DFT results

La2ZnSiO6 in P4/mmm | PBEsol (remark: doubtful) | hole conductivity effective mass (directional harmonic mean) 0.650 m₀
2H-WSe2 in P63/mmc | LDA | hole conductivity effective mass (directional harmonic mean) 0.841 m₀; vs measured: WSe2 (1H monolayer, P63/mmc): hole mass 0.4 m_e (monolayer, doped, scanning SET compressibility)
MgCd3S4 in Amm2 | r2SCAN | hole conductivity effective mass (directional harmonic mean) 0.488 m₀
InGa2P3 in I-4m2, #119 | PBE+D3(BJ) | hole conductivity effective mass (directional harmonic mean) 0.193 m₀
WO2 (tungsten dioxide) in P63/mmc, #194 | LDA | hole conductivity effective mass (directional harmonic mean) 0.425 m₀
Na2PdC2 in P-3m1, #164, pressurized to 5 GPa | rSCAN | hole conductivity effective mass (directional harmonic mean) 1.595 m₀
In2AlP3 in I-4m2, on the lattice of In2AlAs3 | PBE | hole conductivity effective mass (directional harmonic mean) 0.111 m₀
SiC (silicon carbide) in P-6m2, #187, biaxially strained by +2.4% in the (0001) plane | rev-vdW-DF2 (remark: doubtful) | hole conductivity effective mass (directional harmonic mean) 0.717 m₀; vs measured: unstrained SiC (phase not stated): hole mass 1 m_e (mean value)